Calculated properties

Task: estimate the MACE-MPA-0 (machine-learned potential) result for Ba2IrZnN (P4/mmm) (under uniaxial strain of +2% in the [110] direction).
Answer: strain energy Es 0.597 meV/atom and stress along the uniaxial loading direction (positive for tension) 0.364 GPa

Q: What does r²SCANh give for HfTeH2 (I4mm)?
A: The calculated band gap is 1.20 eV.

Q: What does PBEsol+D3(BJ) give for ordered Ba0.5Ca0.5Te (R3m)?
A: The ΔEf is -1.75 eV atom⁻¹.

Q: What does vdW-DF give for CuBS2 (I-42d) (under uniaxial strain of +0.5% in the [110] direction)?
A: The strain energy Es is 0.157 meV/atom and the stress along the uniaxial loading direction (positive for tension) is 0.647 GPa.

Q: What does DFT-HSE06 give for ordered Zn0.75Cd0.25S (Amm2)?
A: The calculated band gap is 2.92 eV.
In the lab, Zn0.75Cd0.25S (alloy, P63mc) shows a band gap of 3.2 eV (film, optical absorption).

Q: What does rev-vdW-DF2 give for ScAgTe2 (P-4m2)?
A: The ΔEf is -0.74 eV atom⁻¹.

Q: What does DFT-PBEsol give for La2CuAl7 (P4mm)?
A: The ΔEf is -0.41 eV atom⁻¹.

Q: What does DFT-r2SCAN give for MnTlSn (I4mm) (remark: doubtful: it relaxed to a cell whose proportions differ from the given one's by over 8%)?
A: The magnetization M is 1.40 μ_B/atom.

Task: estimate the DFT-PBEsol result for In3Al3NP5 (P3m1).
Answer: average volume per atom 21.1 Å³/atom

Q: What does DFT-PBEsol give for δ′-dititanium nitride (I4_1/amd) ((001) in-plane biaxial strain of -1%)?
A: The average volume per atom is 12.2 Å³/atom.
Measurements on unstrained Ti2N (I41/amd) find a volume of 12.58 Å³/atom (diffraction).

Task: estimate the MACE-MPA-0 (machine-learned potential) result for Ir2PdPtO8 (Immm).
Answer: ω_max(Γ) of the simulation cell 595.3 cm-1

Task: estimate the DFT-HSE06 result for HfTa2NbC4 (P4/mmm).
Answer: mean density of states in a window of roughly ±0.2 eV centred on EF 0.267 states/eV per atom

Task: estimate the r²SCAN+SOC result for LaY2Au2Zn (I4mm).
Answer: average volume per atom 24.1 Å³/atom

Q: What does DFT-PBEsol give for NaGaGeBrCl5 (P1)?
A: The bulk modulus K is 19 GPa.

Task: estimate the DFT-HSE06 result for ordered TiNiGe0.5Si0.5 (P4mm) (remark: doubtful: it includes the strain energy of another functional's geometry).
Answer: ΔEf -0.74 eV atom⁻¹

Q: What does r²SCAN+SOC give for BeMgSi2As4 (I-42m)?
A: The average volume per atom is 21.0 Å³/atom.